Simulation summary

InGa2N2As in P3m1, neutral As vacancy, 24-atom cell by optB88-vdW → electronic density of states near the Fermi level (within about 0.4 eV) 0.217 states/eV per atom
Heusler Ru2MnSb by DFT-LDA → electronic density of states near the Fermi level (within about 0.4 eV) 0.595 states/eV per atom, spin polarisation near the Fermi level 85.86 %, largest on-site spin moment 3.264 μ_B, magnetocrystalline anisotropy K per atom (K > 0 for an easy axis) 0.000 meV/atom, Ku 0.000 MJ/m³, local orbital moment on the most magnetic species 0.047 μ_B [experimental value: ordered moment = 4.4 μB (for Mn, neutron diffraction)]
rhombohedral AlPtCaSr in R3m, #160 by rMS-RPBEl → electronic density of states near the Fermi level (within about 0.4 eV) 0.754 states/eV per atom
orthorhombic SnAg2Ba5 in Fmmm, #69 by DFT-LDA → electronic density of states near the Fermi level (within about 0.4 eV) 0.857 states/eV per atom
cubic V4Co3CaO12 in Im-3, #204, neutral Co-on-vanadium antisite (Co_V), cell size N_atoms = 40 by DFT (PBEsol) → electronic density of states near the Fermi level (within about 0.4 eV) 0.798 states/eV per atom, spin polarisation near the Fermi level -29.94 %, net μ_spin per cell 13.24 μ_B, largest on-site spin moment 1.234 μ_B
La2AgCu3As4 in P-4m2, neutral La vacancy, 30-atom cell by DFT (PBEsol) → electronic density of states near the Fermi level (within about 0.4 eV) 0.288 states/eV per atom
rhombohedral NiIrGe2Si2 in R-3m, #166, neutral vacant Ir site (Va_Ir), cell size N_atoms = 24 by DFT-LDA → electronic density of states near the Fermi level (within about 0.4 eV) 0.348 states/eV per atom
D019 Co3Mo by BEEF-vdW → electronic density of states near the Fermi level (within about 0.4 eV) 0.936 states/eV per atom, spin polarisation near the Fermi level -4.16 %, largest on-site spin moment 0.422 μ_B
tetragonal IrRuYB2 in I-4m2, #119, Ni-on-Ru substitution (Ni_Ru), 1 in every 5 substituted by r2SCAN meta-GGA → electronic density of states near the Fermi level (within about 0.4 eV) 0.289 states/eV per atom
hexagonal Sn2Ni4CaSr in P-6m2, #187, Sb-on-Sn substitution (Sb_Sn), 1 in every 8 substituted by DFT (PBEsol) → electronic density of states near the Fermi level (within about 0.4 eV) 0.640 states/eV per atom
tetragonal Zn3Hf5 in P4/mmm, #123, neutral vacant Hf site (Va_Hf) (14-fold site), cell size N_atoms = 32 by r2SCAN+SOC → electronic density of states near the Fermi level (within about 0.4 eV) 0.669 states/eV per atom
monoclinic SnIn11Se12 in Cm, #8 by r2SCAN+SOC → electronic density of states near the Fermi level (within about 0.4 eV) 0.158 states/eV per atom
orthorhombic Pd3YBa2Sb4 in C222, #21, Pb-on-Sb substitution (Pb_Sb) (site 2 of 3), 1 in every 12 substituted by r2SCAN+SOC → electronic density of states near the Fermi level (within about 0.4 eV) 0.376 states/eV per atom
tetragonal AlAu2Pd5 in I4/mmm, #139, neutral vacant Al site (Va_Al), cell size N_atoms = 32 by r2SCAN meta-GGA → electronic density of states near the Fermi level (within about 0.4 eV) 0.752 states/eV per atom
tetragonal Al5Rh in I4/mcm, #140 by DFT-LDA → electronic density of states near the Fermi level (within about 0.4 eV) 0.336 states/eV per atom
Ca3Y in P4/nmm by HSE06 hybrid DFT → electronic density of states near the Fermi level (within about 0.4 eV) 0.955 states/eV per atom
tetragonal ZnCu2Sc3 in P4/mmm, #123, Al-on-Zn substitution (Al_Zn), 1 in every 4 substituted by DFT (PBEsol) → electronic density of states near the Fermi level (within about 0.4 eV) 0.833 states/eV per atom
hexagonal Al2GaC in P6_3/mmc, #194, Si-on-Ga substitution (Si_Ga), 12.5% Si substitution by vdW-DF3-opt1 → electronic density of states near the Fermi level (within about 0.4 eV) 0.235 states/eV per atom
tetragonal Sn2Si3C2Ge3 in I-4m2, #119, Pb-on-Si substitution (Pb_Si) (next to 4 C), 1 in every 15 substituted by DFT (PBEsol) → electronic density of states near the Fermi level (within about 0.4 eV) 0.165 states/eV per atom
orthorhombic PtRhV2 in Cmmm, #65, neutral Pt-on-Rh antisite (Pt_Rh), cell size N_atoms = 32 by optPBE-vdW → electronic density of states near the Fermi level (within about 0.4 eV) 0.904 states/eV per atom
SrMg2SnSi in I4mm, Ga substituting for Sn, 1 in 5 by HSE06 hybrid DFT → electronic density of states near the Fermi level (within about 0.4 eV) 0.254 states/eV per atom
BaCu2GaS4 in I-42m, neutral Ga-on-S antisite, 32-atom cell by DFT (PBEsol) → electronic density of states near the Fermi level (within about 0.4 eV) 0.293 states/eV per atom
B2 TiRu in Pm-3m, La substituting for Ti, 6.25% La by r2SCAN meta-GGA → electronic density of states near the Fermi level (within about 0.4 eV) 0.341 states/eV per atom
cubic Mo13Nb3 in Pm-3m, #221, neutral vacant Mo site (Va_Mo) (site 1 of 4), cell size N_atoms = 32 by r2SCAN meta-GGA (remark: doubtful) → electronic density of states near the Fermi level (within about 0.4 eV) 0.643 states/eV per atom
rhombohedral Sn6GaIn8 in R-3, #148, Cd-on-In substitution (Cd_In) (13-fold site), 1 in every 16 substituted by HSEsol → electronic density of states near the Fermi level (within about 0.4 eV) 0.393 states/eV per atom
orthorhombic SnIn3Cu4 in Pmm2, #25, neutral In-on-Sn antisite (In_Sn), cell size N_atoms = 32 by AM05 → electronic density of states near the Fermi level (within about 0.4 eV) 0.316 states/eV per atom
Sr2HfPt4Ge3 in C222 by DFT-LDA → electronic density of states near the Fermi level (within about 0.4 eV) 0.583 states/eV per atom
trigonal NbSc2Ba3O9 in P-3m1, #164 by r2SCAN meta-GGA → electronic density of states near the Fermi level (within about 0.4 eV) 0.547 states/eV per atom
MAX-phase InZr2N, W-on-Zr substitution (W_Zr), 6.25% W substitution by HSE06 hybrid DFT → electronic density of states near the Fermi level (within about 0.4 eV) 0.330 states/eV per atom
tetragonal AlInNi2Pd2Ti2 in P-4m2, #115, Ag-on-Pd substitution (Ag_Pd), 1 in every 8 substituted by r2SCAN meta-GGA → electronic density of states near the Fermi level (within about 0.4 eV) 0.705 states/eV per atom
monoclinic Pt5P2 in C2/c, #15 by DFT (PBEsol) → electronic density of states near the Fermi level (within about 0.4 eV) 0.421 states/eV per atom
fluorite-type In2Pt, As-on-Pt substitution (As_Pt), 1 in every 8 substituted by DFT (PBEsol) → electronic density of states near the Fermi level (within about 0.4 eV) 0.339 states/eV per atom